GGA-PBEsol run on CoSi2 (cobalt disilicide) (C2/m) finished: volume = 12.3 Å³ per atom; vs expt.: CoSi2 (Fm-3m): volume = 12.87 Å³/atom (diffraction)
MACE-MPA-0 (machine-learned potential) run on K3Au2Br5 (I4/mmm) finished: volume = 31.5 Å³ per atom
GGA-PBEsol run on Fe4Ti3Si (Im-3m) finished: volume = 11.7 Å³ per atom
r²SCAN run on BeHg3S4 (P-43m), at p = 2 GPa finished: onset of strong absorption (10 per μm) = 2.408 eV, reflectance at 589 nm = 26.07 %, refractive index at 589 nm = 3.046, extinction coefficient at 589 nm = 0.334, refractive index at 193 nm = 2.323, extinction coefficient at 193 nm = 1.549
SevenNet-l3i5+D3(BJ) (machine-learned potential) run on HfSn4S8Se2 (C2/m), (001)-plane biaxial strain: -3% finished: volume = 22.3 Å³ per atom
r²SCAN run on CoCuSn3 (P63mc) finished: theoretical band gap = 0.00 eV
MN15-L run on Pb (metallic lead) (I4/mmm) finished: theoretical band gap = 0.00 eV; vs expt.: Pb (phase not stated): band gap = 0 eV (a metal, no gap)
GGA-PBEsol run on K4Pt2Te3Se (Cm), under biaxial strain of +1.6% in the (100) plane, other dimensions fixed finished: hole mass (harmonic mean over directions) = 1.457 m_e, energy relative to the unstrained cell = 3.510 meV/atom, mean in-plane stress, positive in tension = 1.143 GPa
HSE run on Cs2RbAsF6 (Fm-3m), (110)-plane biaxial strain: +1.2% finished: density = 4.137 g/cm³, mean distance to the nearest neighbour = 2.376 Å, shortest distance from Rb to its first shell of neighbours = 2.697 Å, longest distance from Rb to its first shell of neighbours = 2.741 Å, strain normal to the (110) plane = -1.210 %
GGA-PBEsol run on Zr2MoSiC4 (P3m1) finished: volume = 13.7 Å³ per atom
PET-OMat-S (machine-learned potential) run on Sc4PSeS2 (Imma), Imma ordering, 46% unlike pairs finished: energy relative to the P2/m order = 0.864 meV/atom
GGA-PBEsol run on Fe3Sn2Ge (P6/mmm), 120° spin configuration finished: largest spin moment on one atom = 1.473 μB, energy relative to the parallel start = 192.7 meV per Fe atom